DFT results

Experimentally, InI (Cmcm) has a volume of 37.20 Å³/atom (diffraction). Calculations on InI in P63/mmc with MACE-MPA-0 (machine-learned potential) (remark: doubtful: it relaxed to a cell whose proportions differ from the given one's by over 8%) yield a volume of 44 Å^3/atom. In experiments on unstrained CuZn (Pm-3m), the resistivity is 5 μΩ cm. With GGA-PBEsol, we obtain for beta-brass (CuZn) (-1% biaxial strain in the (111) plane) a resistivity ρ at 300 K of 4 μΩ cm.